Calculated properties

HfNb2WP4 [Pmm2] by DFT (PBEsol) → elastic Debye temperature 475.4 K
rocksalt CsBr [Fm-3m] by PET-OMAD-S (machine-learned potential) → elastic Debye temperature 111.4 K; vs experiment: CsBr (Pm-3m): Debye temperature = 149 K (from elastic constants, ultrasonic elastic constants at low temperature)
BaCa2Bi2 [P-3m1] by r2SCAN meta-GGA → elastic Debye temperature 175.2 K
ZnAlAsSe [R3m] by PBEsol+D3(BJ) → elastic Debye temperature 313.5 K
LaNiCuGa [R3m] by DFT (PBEsol) → elastic Debye temperature 269.7 K
Cs2Ni2CoS4 [Fmmm] by MACE-MPA-0 (machine-learned potential) (remark: doubtful: it relaxed to a cell whose proportions differ from the given one's by over 8%) → elastic Debye temperature 184.2 K
MgPb2SSe2 [P-3m1] by DFT (PBEsol) → elastic Debye temperature 235.8 K
In4N3P [Cm] by PET-OMAD-S (machine-learned potential) → elastic Debye temperature 326.2 K
Ti2Hf2CN3 [Imm2] by DFT (PBEsol) → elastic Debye temperature 652.9 K
Ag2ZnI4 [P-42m] by GFN1-xTB (tight binding) → elastic Debye temperature 118.3 K
ZrIr2Cu [P4/mmm] by HSE06 hybrid DFT → elastic Debye temperature 362.0 K
SrLaIr4Ge4 [Cmmm] by DFT (PBEsol) → elastic Debye temperature 330.3 K
Gd3GaO6 [Cm] by SevenNet-0 (machine-learned potential) → elastic Debye temperature 290.6 K
Sr4AsSe2I [P2/m] by B3LYP → elastic Debye temperature 231.6 K
SrBa3S4 [P4/mmm] by DFT (PBEsol) → elastic Debye temperature 268.3 K
Li2AlIrO4 [P2/m] by DFT (PBEsol) → elastic Debye temperature 506.0 K